Calculated properties

ruthenium bismuth iron oxide (RuBi2FeO6) (space group C2/m, #12); vdW-DF-cx; net magnetic moment μ 0.44 Bohr magnetons per atom
ordered Mg0.5Cd0.5S (space group R-3m, #166), -0.8% [11-20] uniaxial strain; DFT-PBE (remark: without LO-TO splitting); highest Γ-point phonon frequency 274 cm⁻¹
BaNi8P4 (space group I4/m); DFT-PBE; maximum site-projected spin moment 0.000 Bohr magnetons
InGaAlSb3 (space group P3m1); DFT-PBEsol (remark: doubtful); elastic tensor component C44 22.76 GPa; VRH Poisson's ratio 0.289; H_V (empirical estimate) 3.607 GPa; polycrystalline longitudinal elastic wave velocity v_l 3.942 km s⁻¹; polycrystalline shear wave velocity 2.147 km s⁻¹; elastic Debye temperature θ_D 227.4 K
Ga5BN4Sb2 (space group P3m1, #156); DFT-HSE06; computed band gap 0.00 eV
hafnium zirconium titanium nitride (HfZrTiN3) (space group P-3m1, #164), ordered P-3m1 structure with 0% unlike-atom pairs; DFT-PBE (remark: doubtful: it includes the strain energy of another functional's geometry); relative energy E_rel (reference: P3m1 ordering) 3.677 meV per atom
LiScSe2 (space group Imma); DFT (LDA); atomic volume 19.1 Å^3/atom
Al2SeS (space group P63mc); PBE+D3(BJ); elastic tensor component C13 9.65 GPa; elastic tensor component C33 37.84 GPa; elastic tensor component C44 8.68 GPa; VRH Poisson's ratio 0.251
Li9P2N (space group R-3m, #166), +3% equibiaxial strain in (10-10); DFT-PBEsol (remark: doubtful); static dielectric constant ε_0 12.1
In3PAsSb (space group Cm, #8); PBE+D3(BJ); atomic volume 29.9 Å^3/atom
indium gallium nitride (In5GaN6) (space group Pmm2, #25), +3% equibiaxial strain in (001); DFT-PBE; atomic volume 15.6 Å^3/atom
MoSTe, 2D slab, +2% in-plane biaxial strain; DFT-PBE (remark: without LO-TO splitting); highest Γ-point phonon frequency 392 cm⁻¹
Co2OS (space group P-6m2, #187), under 10 GPa; BLYP; atomic volume 10.5 Å^3/atom
ordered CdS0.5Se0.5 (space group Cm, #8); SCAN (remark: doubtful: it includes the strain energy of another functional's geometry); E_f -0.73 eV/atom
strontium hafnium oxide (SrHfO3) (space group Imma, #74), +0.5% [100] uniaxial strain; GLLB-SC; computed E_g (direct) 7.232 eV; vs experimental value: SrHfO3 (Pnma): band gap = 6.1 eV (film, spectroscopic ellipsometry)
CsCl-type KI, +0.8% equibiaxial strain in (110); rSCAN; CBM effective mass 0.30 mₑ; vs experimental value: unstrained KI (Fm-3m): electron mass = 0.536 m_e (polaron mass, low temperature, cyclotron resonance)